At the BEEF-vdW level, Na2CO3 [P63/mmc] (-1% biaxial strain in the (0001) plane) shows a strain energy per atom of 1.259 meV/atom and a mean in-plane stress σ∥ (positive = tensile) of -1.371 GPa. At the DFT (PBEsol) level, Na2CdSiSeS3 [Cmc21] shows a formation energy from the elements of -0.87 eV/atom. At the DFT (r2SCAN) level, Ir6Zn3Al2Ga [Cmmm] shows a V/N of 13.5 Å³/atom. According to DFT (PBEsol), Ga₂Pt₄ScTa [No. 187] has a formation energy from the elements of -0.84 eV/atom. According to DFT (PBEsol), Rh₂SnU₂ [No. 127] ((001) in-plane biaxial strain of +1.5%) has a total magnetic moment per atom of 0.45 μB per atom. According to r2SCAN+D3(BJ), SiSSe [I-4m2] has a total-energy difference E − E(ordered Pmm2) of 0.754 meV/atom. At the r2SCAN-L level, Hf₄N₄Nb [No. 87] (P = 5 GPa) shows a mean density of states in a window of roughly ±0.2 eV centred on EF of 0.311 states/eV per atom. At the DFT (PBEsol) level, NaLi2MoO4 [I-42m] shows an absorption edge at α = 10 μm⁻¹ of 4.372 eV, a R(589 nm) of 10.82 %, an index of refraction n for 589 nm light of 1.956, an extinction coefficient κ (λ = 589 nm) of 0.185, an index of refraction n for 193 nm light of 2.426 and an extinction coefficient κ (λ = 193 nm) of 1.049. According to DFT (PBEsol), W2MnRu3 [P4/mmm] (remark: not the ground state) has a formation energy from the elements of 0.08 eV/atom. According to r2SCAN+D3(BJ), C₆H₂F₄O₂ [No. 14] ((010) in-plane biaxial strain of +3%) has a CBM effective mass of 0.62 m0. In the lab, unstrained Ga0.25Al0.75As (alloy, F-43m) shows a band gap of 2.0 eV (300 K, indirect, Schottky barrier photoresponse). At the WC level, Al₃As₄Ga [No. 160] (under biaxial strain of -3% in the (0001) plane, other dimensions fixed) shows a calculated energy gap of 1.15 eV. At the DFT (r2SCAN) level, CdHg₃Te₇Zn₃ [No. 160] ((0001) in-plane biaxial strain of -2.4%) shows a V/N of 31.4 Å³/atom. At the MVS level, Co₂FeGa₃ [No. 123] ((001) in-plane biaxial strain of +1%) (remark: doubtful: the cells may be in different spin or electronic states, so their differences needn't come from the stated change) shows a total magnetic moment per atom of 0.49 μB per atom. At the vdW-DF-cx level, MgLa2HfO6 [R-3] (remark: doubtful: it includes the strain energy of another functional's geometry) shows a formation energy from the elements of -3.56 eV/atom. According to WC, AgIn₂Ni₂Pd [No. 65] (remark: doubtful: it includes the strain energy of another functional's geometry) has a formation energy from the elements of -0.06 eV/atom. At the DFT (PBEsol) level, As₄Cu₂Sr₃Zn₂ [No. 164] shows a calculated energy gap of 0.00 eV. According to hybrid DFT (HSE06), MgAg2HfSe4 [I-4] has a calculated energy gap of 2.80 eV. At the vdW-DF3-opt2 level, HfZrTi2Ge8 [Pmm2] shows a calculated energy gap of 0.00 eV. At the hybrid DFT (HSE06) level, Cd₄SSe₂Te [No. 123] (remark: doubtful: it includes the strain energy of another functional's geometry) shows a formation energy from the elements of -0.53 eV/atom. At the DFT (PBEsol) level, GaInY [No. 189] shows a mean density of states in a window of roughly ±0.2 eV centred on EF of 0.658 states/eV per atom. According to PBEsol+DMFT, Ge₂MoZr₂ [No. 127] ((100) in-plane biaxial strain of +3%) has a highest long-lived on-site d-electron moment in the paramagnetic (PM) phase of 0.069 μB, a maximum instantaneous local moment of a d shell of 1.743 μB and a quasiparticle mass enhancement of 1.061. According to DFT (PBEsol), Au₃CrPd₄ [No. 139] (spins antiparallel between neighbouring (110) planes) has a V/N of 15.3 Å³/atom. At the GFN1-xTB (tight binding) level, Ag₅FI₄ [No. 139] (remark: doubtful) shows a harmonic mean of the directional hole effective masses of 0.702 m0. Experimentally, CuAlS2 (I-42d) has a band gap of 3.45 eV. At the DFT (PBEsol) level, chalcopyrite copper aluminium disulphide shows a calculated energy gap of 1.71 eV. At the MACE-MPA-0 (machine-learned potential) level, Co₄NiPd [No. 187] shows a C44 of 73.77 GPa, a Poisson's ratio from the Hill-averaged bulk and shear moduli of 0.299, an aggregate compressional wave velocity VP of 5.726 km s⁻¹, a S-wave velocity of the polycrystalline material of 3.064 km s⁻¹ and an elastic-constant Debye temperature TD of 447.9 K. According to MACE-MPA-0 (machine-learned potential), IrSe₂ (iridium(IV) selenide) [No. 136] has a formation energy from the elements of -0.08 eV/atom. According to HISS+SOC, Ag₂CuRbSe₂ [No. 12] has a calculated energy gap of 2.90 eV. According to CAM-B3LYP, C₆H₅NO₃ [No. 11] has a calculated energy gap of 6.86 eV. As measured, unstrained Co0.25Pt0.75 (Pm-3m) has a saturation moment per atom of 0.61 μB. According to WC, L12 CoPt₃ (-0.5% strain applied along the [001] axis) has a total magnetic moment per atom of 0.68 μB per atom. At the vdW-DF-C09 level, IrPt₃Sr₂Tl₄ [No. 115] shows a V/N of 23.6 Å³/atom. At the SevenNet-l3i5 (machine-learned potential) level, Al₂B₂Cu₂Ni [No. 65] (remark: without LO-TO splitting) shows a maximum zone-center phonon frequency (no LO-TO splitting) of 943 cm^-1. Experiment gives NiTiO3 (R-3) a saturation moment per atom of 0.446 μB (in a saturating field, 1.5 K, pulsed-field magnetisation). At the vdW-DF2 level, NiTiO₃ (nickel titanium trioxide) [No. 155] (ordering with R32 symmetry, 88% of pairs unlike) (remark: not the ground state) shows a total magnetic moment per atom of 0.40 μB per atom.